Computed values

According to PET-OMat-S (machine-learned potential), BeHg3TeS3 [Amm2] has an average volume per atom of 25.7 Å3/atom. According to DFT-PBEsol, Gd2S3-type Sc2O3 has an average volume per atom of 10.1 Å3/atom. When Sc2O3 (Ia-3) is measured, the volume is 11.80 Å³/atom (diffraction). According to DFT-PBEsol, Cs2Tl2Te2S [P-1] has an average volume per atom of 40.3 Å3/atom. According to SevenNet-0 (machine-learned potential), Ca2CdSb2 [Pnma] has an average volume per atom of 29.9 Å3/atom. As measured, Ca2CdSb2 (Pnma) has a volume of 29.25 Å³/atom (120 K, diffraction). According to DFT-HSE06, FrNa2P [Pmmn] has an average volume per atom of 32.7 Å3/atom. According to DFT-PBEsol, Y3IrCuNiAl3 [P-6] has an average volume per atom of 18.5 Å3/atom. According to PET-OMAD-S+D3(BJ) (machine-learned potential), Al2GeSe [I-42d] has an average volume per atom of 23.0 Å3/atom. At the DFT-HSE06 level, CsSr2BiO5 [Immm] shows an average volume per atom of 17.6 Å3/atom. At the DFT-PBEsol level, CdO [Pm-3n] shows an average volume per atom of 20.1 Å3/atom. In the lab, CdO (Fm-3m) shows a volume of 12.94 Å³/atom (diffraction). At the DFT-HSE06 level, CuIrIn4 [P4/mmm] shows an average volume per atom of 21.3 Å3/atom. At the PET-MAD-S 1.6 (machine-learned potential) level, SnZn2Sb2 [I4cm] shows an average volume per atom of 25.6 Å3/atom. At the PET-OMAD-S (machine-learned potential) level, Sn4HfZr3S12 [Pm] shows an average volume per atom of 23.0 Å3/atom.